Simulation summary

Calculations on an orthorhombic ordered MnP0.5As0.5(010) slab [#26] (17.7 Å thin film) with GGA-PBEsol yield a D(E) averaged from about 0.2 eV below to about 0.2 eV above EF of 0.585 states/eV per atom, a spin polarization near the Fermi level of -18.47 % and a maximum local spin moment of 2.799 μ_B.
With HSEsol, we obtain for a tetragonal AgCuO(100) slab [#95] (13.2 Å thin film) a calculated Eg^dir of 0.805 eV.
With r²SCAN, we obtain for L12 Pt3Fe [#221] (remark: not the ground state) a net magnetic moment μ of 1.18 μ_B/atom. Experiment gives Pt3Fe (disordered fcc, Fm-3m) a saturation moment per atom of 1 μB (disordered by cold working, low temperature).
With GGA-PBEsol, we obtain for hexagonal BaSrH3NO6 [#174] a volume per atom of 11.9 Å³/atom.
Calculations on tetragonal LiGaTe2 [#115] with GGA-PBEsol yield a calculated largest energy gap near the Fermi level of 0.684 eV and a calculated E_gap (HOMO-LUMO) of 0.684 eV. Experimentally, LiGaTe2 (I-42d) has a band gap of 2.41 eV.
With GGA-PBEsol, we obtain for the (001) surface of Sb2O3 [Pccn] (10.8 Å film) a conduction band minimum below the vacuum level of 3.47 eV.
Calculations on a freestanding sheet of orthorhombic Sb2Se3 [#62] (1-layer) with rSCAN yield an ionization potential of 5.40 eV. Measurements on Sb2Se3 (orthorhombic, Pbnm setting, Pnma) find an ionisation energy of 5.13 eV ((100) face, XPS valence band edge and secondary electron cut-off).
With GGA-PBEsol, we obtain for a neutral phosphorus vacancy in trigonal In3PAs2 [#156] (24-atom simulation cell) an average displacement of first-nearest-neighbor atoms away from the defect site of -0.205 Å and a maximum host-atom displacement of 0.703 Å.
With HSE, we obtain for ZrTiO4 [P21] a calculated VBM–CBM gap of 4.12 eV. As measured, ZrTiO4 (alloy, Pbcn) has a band gap of 3.65 eV (diffuse reflectance at room temperature).
Calculations on a trigonal Hf2P2S(10-11) slab [#164] (9.3 Å thin film) with WC yield a work function Φ of 3.37 eV.
Calculations on a rhombohedral Ge5SSe2Te2(11-20) slab [#160] (6.0 Å thin film) with WC (remark: doubtful) yield a calculated Eg^dir of 0.673 eV.
With r²SCAN+rVV10, we obtain for a freestanding sheet of Hf2PSe2Cl (remark: doubtful) a conduction band minimum below the vacuum level of 5.10 eV.
With GGA-PBE, we obtain for a bcc W(111) slab (6.4 Å thin film) a work function Φ of 4.06 eV. Measurements on the (111) surface of W (Im-3m) find a work function of 4.38 eV ((111) face, thermionic).
Calculations on a freestanding sheet of triclinic SbAsP2 [#1] (1-layer) with LDA (remark: doubtful: it includes the strain energy of another functional's geometry) yield a formation energy from the elements of 0.21 eV atom⁻¹.
With GGA-PBE, we obtain for a neutral tellurium-on-molybdenum antisite in hexagonal ordered W0.5Mo0.5Te2 [#187] (relative to the pure elements, supercell of 24 atoms) (remark: doubtful: it includes the strain energy of another functional's geometry) a formation energy E_f of 3.92 eV.
With GGA-PBEsol, we obtain for a neutral O interstitial in cubic SrTiO3 [Pm-3m] (40-atom cell) a net spin magnetization integrated over the cell of 2 μ_B and a maximum local spin moment of 0.992 μ_B.
With r²SCAN, we obtain for a neutral nickel vacancy in tetragonal Fe3Co2Ni [#123] (24-atom simulation cell) a D(E) averaged from about 0.4 eV below to about 0.4 eV above EF of 0.700 states/eV per atom, a spin polarization near the Fermi level of -61.37 %, a net spin magnetization integrated over the cell of 52.48 μ_B and a maximum local spin moment of 3.050 μ_B.
With r²SCAN, we obtain for a freestanding sheet of MoSe2 a conduction band minimum below the vacuum level of 4.05 eV.
Calculations on a gallium-on-arsenic substitution in hexagonal SrPtAs [#194] (1 of 8 replaced) with GGA-PBE yield a unit-cell edge length a of 4.309 Å, a unit-cell parameter c of 9.038 Å, an average nearest-neighbor distance at the 3-coordinate dopant site of 2.474 Å and a relative change in volume per atom of 0.089 %.
Calculations on a freestanding sheet of orthorhombic ordered Sn0.5Ge0.5Se [#26] (3 ML) with rev-vdW-DF2 yield a ⟨dNN⟩ of 2.640 Å, a vertical distance between the top and bottom atoms of 14.10 Å and an average layer-to-layer distance of 5.634 Å.
With HSE06@PBE, we obtain for a sheet of Ga2TeSe [R3m] (2 layers) (remark: doubtful) an ionization potential of 5.17 eV.
With PW91, we obtain for α-ZnP2 (remark: doubtful: it includes the strain energy of another functional's geometry) a formation energy from the elements of -0.28 eV atom⁻¹. In experiments on it, the formation enthalpy is -101.7 kJ/mol (tetragonal, 298 K).
Calculations on a freestanding sheet of trigonal H2P2ZrO6 [#164] (1-layer) with PBE+D3(BJ) yield an ionization potential of 6.54 eV.
Calculations on a neutral bismuth vacancy (site 6 of 6) in trigonal Bi6Te5Se [#156] (36-atom simulation cell) with LDA (remark: doubtful: the moment doesn't fit the electron count, so bands are partly filled on this k-mesh) yield a net spin magnetization integrated over the cell of 0.850 μ_B and a maximum local spin moment of 0.174 μ_B.